DFT results

[PBEsol] KAlSe2 in C2/c: calculated band gap E_g = 2.65 eV
[LDA] ZrTiSi in I4/mmm, (001) surface, 22.0 Å film: calculated band gap E_g = 0.00 eV
[PBEsol+DMFT] TiAl5 in C2/m: calculated band gap E_g = 0.00 eV
[HSE06] Cd2SPo in I-42d: calculated band gap E_g = 0.74 eV
[HSE06] Cr2InCl6 in P-31m: calculated band gap E_g = 0.00 eV
[HISS] cubic potassium hexafluorogermanate, (110) surface plane, 8.7 Å thin film: calculated band gap E_g = 9.64 eV
[HSE06] NiAu5 in C2/m, (100) surface plane, 4.4 Å thin film: calculated band gap E_g = 0.00 eV
[r2SCAN+rVV10] Hf3MnIr2 in P4/mmm, (110) surface, 6.9 Å film: calculated band gap E_g = 0.00 eV
[MVS] ordered MgSe0.5S0.5 in Fmm2: calculated band gap E_g = 4.05 eV
[HSE06] TaWAu in P4/nmm, (100) surface plane, 6.6 Å thin film: calculated band gap E_g = 0.00 eV
[r2SCAN] V2RhPt3 in Pmm2, (110) surface, 4.4 Å film: calculated band gap E_g = 0.00 eV
[HSE06] SrLaCu2As2 in P-3m1, (11-20) surface, 6.2 Å film: calculated band gap E_g = 0.00 eV
[optB86b-vdW] orthorhombic vanadium pentoxide in Pmmn: calculated band gap E_g = 1.94 eV [lab value: optical gap 2.31 eV (powder, diffuse reflectance)]
[r2SCAN] Ni2SnSb in P-6m2, (11-20) surface plane, 5.9 Å thin film: calculated band gap E_g = 0.00 eV
[DD-r2SCANH+SOC] Cs2CoSeSF in P3m1: calculated band gap E_g = 2.08 eV
[HSE06] TaPd2Cu in I4/mmm, (100) surface, 7.7 Å film: calculated band gap E_g = 0.00 eV